First-principles data

Crystal	Space group	lab value	Functional	Volume [Å³ per atom]
Pd2MnLiO4	No. 66	-	HSE06	11
ScFeO3	No. 160	-	HSE06	11
Mo2AcLaN6	No. 146	-	r2SCAN+D4	13
MnK4AsCl3	No. 129	-	PBE	30
Zn(OH)2·3H2O	No. 1	-	r2SCAN+rVV10	7
AgLiB2O4	No. 4	-	r2SCAN+rVV10	11
AgSbF8	No. 12	-	r2SCAN	14
PtEuGe3	No. 107	volume = 20.05 Å³/atom (293 K, diffraction)	PBE	21
pyrite-type NiSe2	-	volume = 17.65 Å³/atom (diffraction)	r2SCAN+rVV10	18
Cs2LiVCl6	P-3m1	-	r2SCAN+U+rVV10	26
tetragonal LuO2H	-	-	HSE06	10
AlB2-type MnB2	P6/mmm	volume = 7.92 Å³/atom (diffraction)	PBE	8